Calculated properties

With DFT (PBEsol), we obtain for Sr2PdLi (P4/mmm) (remark: without LO-TO splitting) a highest phonon wavenumber at q = 0 (without LO–TO splitting) of 240 cm^-1.

With PET-OMat-S (machine-learned potential), we obtain for CoNi12Cu3 (P4/mmm) a compression modulus of 193 GPa.

With DFT (PBEsol), we obtain for ScBi2AlGaN5 (Cm) an E_f of -0.33 eV/atom.

With DFT-LDA, we obtain for Ta4AlSn (I422) an E_f of 0.05 eV/atom.

Calculations on Cs2CdClI3 (Immm) with rSCAN yield a CBM effective mass of 0.46 m_e.

With LAK, we obtain for 4H-germanium (+2% uniaxial strain along [0001]) a strain energy per atom of 4.322 meV per atom and a uniaxial stress σ (positive in tension) of 2.740 GPa.

Calculations on TiCrC (R3m) with DFT (PBEsol) yield an E_f of -0.35 eV/atom.

Calculations on Pd5Sn (Pmmn) with revTPSS (remark: doubtful: it includes the strain energy of another functional's geometry) yield an E_f of -0.42 eV/atom.

Calculations on carbon ditelluride (Pa-3) (at 2 GPa) with r2SCAN+rVV10 yield a volume per atom of 30.4 A^3/atom.

Calculations on IrAsTe (Pca2_1) with WC yield a CBM effective mass of 0.67 m_e.

With HISS, we obtain for infinite-layer LaNiO2 (remark: doubtful) a G_VRH of 69.76 GPa, a polycrystalline Young's modulus (Hill) of 182.9 GPa, an elastic stiffness c11 of 319.5 GPa, an elastic stiffness c12 of 135.4 GPa, an elastic stiffness c13 of 69.35 GPa and an elastic stiffness c33 of 277.3 GPa.

With DFT (r2SCAN), we obtain for ordered AlP0.75Sb0.25 (P-4m2) (on the lattice of Al4As3Sb) a computed Eg^dir of 1.296 eV.

With DFT (r2SCAN), we obtain for TiIrSi (Pnma) a volume per atom of 14.5 A^3/atom.

With PET-OMat-S (machine-learned potential), we obtain for ordered Hf0.5Zr0.5MoN2 (R3m) (remark: without LO-TO splitting) a highest phonon wavenumber at q = 0 (without LO–TO splitting) of 581 cm^-1.

Calculations on Cs2LiCrH6 (P-3m1) (spins alternating (10-11) planes) with hybrid DFT (HSE06) yield a magnetic moment per atom of 0.00 μB per atom.

Calculations on Pb2CaB6O12 (R-3) (-2.25% biaxial strain in the (0001) plane) with rev-vdW-DF2 yield a volume per atom of 11.5 A^3/atom.

Calculations on Nb3TeSe (Cmcm) with rev-vdW-DF2 yield an E_f of -0.48 eV/atom.

Calculations on ordered Ba2AuSb0.5P0.5 (P2/m) with TASK yield a computed Eg^dir of 1.266 eV.

With DFT-LDA, we obtain for WTiSi2C4 (P3m1) (P3m1 order with 20% unlike pairs) (remark: doubtful: the average over energy may be far from the value at the Fermi level itself, and can even change the other way) a density of states within about 0.4 eV of the Fermi energy of 0.286 states/eV per atom.

With DFT-LDA, we obtain for Ca2ScBiO6 (Fm-3m) an E_f of -2.58 eV/atom.

With HSE06+D3(BJ), we obtain for NbW3Se7Te (P3m1) (-3% uniaxial strain along [1-100]) a computed band gap of 0.00 eV.

With hybrid DFT (HSE06), we obtain for SnPtS2Te2 (P2/m) a computed band gap of 0.67 eV.

Calculations on Mn2Co3Ge (P-3m1) with SCAN yield a magnetic moment per atom of 1.50 μB per atom.

Calculations on WC-type niobium nitride with rMS-RPBEl yield a volume per atom of 10.9 A^3/atom. Experiment gives it a volume of 10.44 Å³/atom (diffraction).

With SG4, we obtain for Na2BaBe2F8 (R-3m) (remark: doubtful: it includes the strain energy of another functional's geometry) an E_f of -3.19 eV/atom.

With DFT (r2SCAN), we obtain for Mo2IrPt5 (Amm2) (+1% biaxial strain in the (001) plane) a longest Mo–neighbour distance in the first coordination sphere of 2.805 Å and a strain perpendicular to the (001) plane of -0.856 %.

Calculations on BaIrRhO6 (P-31m) with DFT-LDA (remark: doubtful: it includes the strain energy of another functional's geometry) yield a configurational energy (P312 ordering taken as zero) of 19.91 meV per atom.

Calculations on ordered In0.5Ga0.5P (Pmm2) with hybrid DFT (HSE06) yield a density of states within about 0.2 eV of the Fermi energy of 0.290 states/eV per atom and a mean carrier speed at the Fermi energy of 13.75 10⁵ m/s.

Calculations on LaCuGe (P-6m2) (-0.75% biaxial strain in the (0001) plane) with vdW-DF3-opt1 (remark: without LO-TO splitting) yield a highest phonon wavenumber at q = 0 (without LO–TO splitting) of 225 cm^-1.

With HSE06+D3, we obtain for C20H13Br2N (P-1) a computed band gap of 3.83 eV.

With mBEEF, we obtain for B19 VPt (Pmma) a computed band gap of 0.00 eV.

With DFT (r2SCAN), we obtain for Ga6O (R-3m) a min. optical phonon freq. at Γ (imag. as negative) of 59.80 cm^-1.